Within r2SCAN+rVV10, ilmenite-type LiNbO₃ is found to have a calculated E_gap of 4.40 eV. In experiments on LiNbO3 (R3c), the optical gap is 3.91 eV (UV absorption edge at an absorption coefficient of 20 cm-1). Hf2BSe (P63/mmc) was studied in r2SCAN, where its calculated E_gap equals 0.00 eV. KRaSeF (P4/nmm, tetragonal) was studied in HSE06, where its calculated E_gap equals 3.05 eV. Cs₂NaP (P6₃/mmc, hexagonal) was studied in r2SCAN+rVV10, where its calculated E_gap equals 0.80 eV. Within r2SCAN+rVV10, SrZrSiO₅ (C2/c, monoclinic) is found to have a calculated E_gap of 4.94 eV. LaInBr₄ (P2/c, monoclinic) was studied in HSE06, where its calculated E_gap equals 3.22 eV. Within PBE, CrVO4 (I41md) is found to have a calculated E_gap of 0.00 eV. As measured, CrVO4 (phase II) has a band gap of 2.6 eV. Within HSEsol, stishovite (SiO₂) (P4₂/mnm, tetragonal) is found to have a calculated E_gap of 7.99 eV. Measurements on SiO2 (P42/mnm) find an optical gap of 8.75 eV (single crystal, 290 K, optical absorption threshold). Within r2SCAN, KLaCu₂Sb₂ (C2/m, monoclinic) is found to have a calculated E_gap of 0.00 eV. Within HSE06, Cu3AsSe4 (I-42m) is found to have a calculated E_gap of 0.00 eV. As measured, Cu3AsSe4 (I-42m) has a band gap of 0.88 eV (298 K). Within r2SCANh, CoF₃ (Ibam, orthorhombic) is found to have a calculated E_gap of 2.88 eV. Within r2SCAN+D4, Hf₃Rh₃BiSb₂ (P3m1, trigonal) is found to have a calculated E_gap of 1.17 eV.